First-principles data

formula  symmetry  system  method  remark  result  lab value
Cd2ZnSSe2  Cmc21  -  HSE06  -  calculated maximum gap around the Fermi energy 1.984 eV; calculated energy separation between the highest filled and lowest empty states 1.984 eV  -
MgCdZn2S4  I-42m  -  r2SCAN  -  calculated maximum gap around the Fermi energy 2.615 eV; calculated energy separation between the highest filled and lowest empty states 2.615 eV  -
PbCO2Cl  C2/m  B dopant on a C site, 1-in-8 replacement  HSE06  -  calculated maximum gap around the Fermi energy 2.271 eV; calculated energy separation between the highest filled and lowest empty states 2.271 eV; net spin magnetic moment per cell 1 Bohr magnetons; largest atomic spin magnetic moment 0.114 Bohr magnetons  -
Pb6Se5Te  Pmmm  S dopant on a Se site (site 2 of 3), 1-in-20 replacement  HSE06  -  calculated maximum gap around the Fermi energy 0.629 eV; calculated energy separation between the highest filled and lowest empty states 0.629 eV  -
Mg2AgInS4  Cm  neutral missing S atom (next to 1 Ag, 2 In and 1 Mg), simulation box of 32 atoms  DD-r²SCANH  -  calculated maximum gap around the Fermi energy 1.675 eV; calculated energy separation between the highest filled and lowest empty states 1.675 eV  -
AgCrTiS4  I212121  -  HSE06  doubtful  calculated maximum gap around the Fermi energy 0.552 eV; calculated energy separation between the highest filled and lowest empty states 0.552 eV; largest atomic spin magnetic moment 2.990 Bohr magnetons  -
γ-Si3N4  Fd-3m  Pt substituting for Si (6-fold site), 4.17% Pt  HSE06  -  calculated maximum gap around the Fermi energy 4.546 eV; calculated energy separation between the highest filled and lowest empty states 4.546 eV  undoped Si3N4 (cubic spinel, Fd-3m): band gap = 4.8 eV (powder, soft X-ray absorption and emission spectroscopy)
rhombohedral CrCl3  -  Cd dopant on a Cr site, 1-in-8 replacement  vdW-DF-cx  -  calculated maximum gap around the Fermi energy 1.595 eV; calculated energy separation between the highest filled and lowest empty states 0.000 eV  undoped CrCl3 (R-3): optical gap = 1.76 eV (single crystal, low-temperature absorbance)
RbK4CuO2Se  P4/mmm  -  B3PW91  -  calculated maximum gap around the Fermi energy 3.065 eV; calculated energy separation between the highest filled and lowest empty states 3.065 eV  -
Hf3Zr2S6Se4  P3m1  -  DD-PBE0  -  calculated maximum gap around the Fermi energy 0.753 eV; calculated energy separation between the highest filled and lowest empty states 0.753 eV  -
Ba4AsSe2Cl  P2/m  Si substituting for As, 1 in 4  HISS  -  calculated maximum gap around the Fermi energy 0.790 eV; calculated energy separation between the highest filled and lowest empty states 0.790 eV; net spin magnetic moment per cell 1 Bohr magnetons; largest atomic spin magnetic moment 0.560 Bohr magnetons  -
Lu2TiO5  C2/c  neutral O vacancy (site 2 of 3), 32-atom cell  N12-SX  -  calculated maximum gap around the Fermi energy 2.681 eV; calculated energy separation between the highest filled and lowest empty states 1.264 eV  -
FePO4  C2  Si dopant on a P site, 1-in-4 replacement  r2SCAN  -  calculated maximum gap around the Fermi energy 2.235 eV; calculated energy separation between the highest filled and lowest empty states 0.000 eV  -
LiCd2AlSe4  I-4  Ga substituting for Al, 1 in 5  r2SCAN  -  calculated maximum gap around the Fermi energy 2.107 eV; calculated energy separation between the highest filled and lowest empty states 2.107 eV  -
AgCuCdSiTe4  I-4  -  RS-DDH  -  calculated maximum gap around the Fermi energy 0.971 eV; calculated energy separation between the highest filled and lowest empty states 0.971 eV  -
CaP  P-62m  As substituting for P (site 2 of 2), 1 in 36  DD-r²SCANH  -  calculated maximum gap around the Fermi energy 1.293 eV; calculated energy separation between the highest filled and lowest empty states 1.293 eV  -
rhombohedral LaGaO3  R-3c  Sc substituting for Ga, 1 in 6  evGW0@r²SCAN  -  calculated maximum gap around the Fermi energy 6.414 eV; calculated energy separation between the highest filled and lowest empty states 6.414 eV  undoped LaGaO3 (Pnma): band gap = 4.4 eV
K2SrSnBr6  R3  Sb dopant on a Sn site, 1-in-4 replacement  DD-r²SCANH  -  calculated maximum gap around the Fermi energy 3.525 eV; calculated energy separation between the highest filled and lowest empty states 3.525 eV; net spin magnetic moment per cell 1 Bohr magnetons; largest atomic spin magnetic moment 0.602 Bohr magnetons  -
In2GaAl3As6  P3m1  -  LDA  -  calculated maximum gap around the Fermi energy 0.267 eV; calculated energy separation between the highest filled and lowest empty states 0.267 eV  -
PbSnSSe  P21/m  Te dopant on a Se site, 1-in-8 replacement  TASK  doubtful: the cells may differ in a second way, such as a distortion that only some of them made, so their differences needn't come from the stated change  calculated maximum gap around the Fermi energy 1.527 eV; calculated energy separation between the highest filled and lowest empty states 1.527 eV  -
NiC4N2H8O4  C2/m  Cl substituting for O, 1 in 8  PBE0  -  calculated maximum gap around the Fermi energy 2.968 eV; calculated energy separation between the highest filled and lowest empty states 2.968 eV; net spin magnetic moment per cell 5 Bohr magnetons; largest atomic spin magnetic moment 1.733 Bohr magnetons  -
chalcopyrite ZnGeP2  I-42d  Se substituting for Ge, 10% Se  GW (G0W0@PBEsol)  -  calculated maximum gap around the Fermi energy 0.810 eV; calculated energy separation between the highest filled and lowest empty states 0.810 eV  undoped ZnGeP2 (I-42d): band gap = 2.0 eV (single crystal, absorption edge and electroreflectance)
Cs2LiBi  Cmcm  neutral Li vacancy, 32-atom cell  r²SCAN+rVV10  -  calculated maximum gap around the Fermi energy 0.711 eV; calculated energy separation between the highest filled and lowest empty states 0.000 eV  -
Ag5InF8  C2/m  neutral Ag interstitial, simulation box of 28 atoms  r²SCAN+rVV10+SOC  doubtful: the cells may differ in a second way, such as a distortion that only some of them made, so their differences needn't come from the stated change  calculated maximum gap around the Fermi energy 0.689 eV  -